First-principles data

* Sn4CuPd2 (R-3m), -0.8% (10-10) biaxial strain: HSE12 calculated electronic band gap 0.00 eV
* Nb2MoRu4Ir (P4/mmm): GGA-PBEsol calculated electronic band gap 0.00 eV
* V5RhAl2 (P-4m2): HSE06 hybrid DFT calculated electronic band gap 0.00 eV
* AlGaPSb (Pmc21): MS2 calculated electronic band gap 0.62 eV
* NbWO4 (Imm2): HSE06 hybrid DFT calculated electronic band gap 0.00 eV
* Fe3ZnY2 (R-3m): PBEsol+SOC calculated electronic band gap 0.00 eV
* Ga3AlAs3Sb (Amm2): SCAN calculated electronic band gap 0.44 eV
* YCu3P2 (P-3m1): HSE06 hybrid DFT calculated electronic band gap 0.00 eV
* CrHf2N3 (Immm): PBEsol+DMFT calculated electronic band gap 0.00 eV
* Li3BrI2 (Imm2): HISS calculated electronic band gap 5.64 eV
* NbLu2KO6 (C2/m): HSE06 hybrid DFT calculated electronic band gap 5.09 eV
* Ti3HfSi2C6 (P3m1): HSE06 hybrid DFT calculated electronic band gap 1.44 eV
* CaGeTe2 (R-3m): r2SCAN meta-GGA calculated electronic band gap 1.79 eV
* ScLaYAg (P4mm): r2SCAN meta-GGA (remark: doubtful: it relaxed to a cell whose proportions differ from the given one's by over 8%) calculated electronic band gap 0.00 eV
* AlGa4As3N2 (C2), P = 12 GPa: HSE06 hybrid DFT calculated electronic band gap 1.54 eV
* CsFrBr2Cl2 (P-1): B3PW91 calculated electronic band gap 3.76 eV
* GaInAg2O4 (R-3m), superlattice, 2/2 stacking: r2SCAN meta-GGA calculated electronic band gap 0.80 eV
* Ge2BiAsSe5 (Cm): TASK calculated electronic band gap 0.00 eV
* BaAlSiN3 (P21): GW (G0W0@HSE06) calculated electronic band gap 4.48 eV
* ZnCd2MgS4 (R3m): r²SCAN+D4 calculated electronic band gap 1.98 eV
* AlP (aluminum phosphide) (P42/mnm), +1.5% [001] uniaxial strain: HSE06 hybrid DFT calculated electronic band gap 2.33 eV [observed: unstrained AlP (phase not stated): band gap = 2.5 eV (indirect, at low temperature)]
* Lu2Si2O7 (C2/m): HISS+SOC calculated electronic band gap 7.45 eV [observed: optical gap = 7.15 eV (10 K, exciton peak in synchrotron VUV luminescence excitation)]
* rock-salt ZnO (Fm-3m), +3.6% shear strain between [110] and [001]: DFT-LDA calculated electronic band gap 1.10 eV [observed: unstrained ZnO (phase not stated): band gap = 3.37 eV (intrinsic ZnO)]
* Co2ZrLaSi2 (P-3m1): HSE12s+SOC calculated electronic band gap 0.00 eV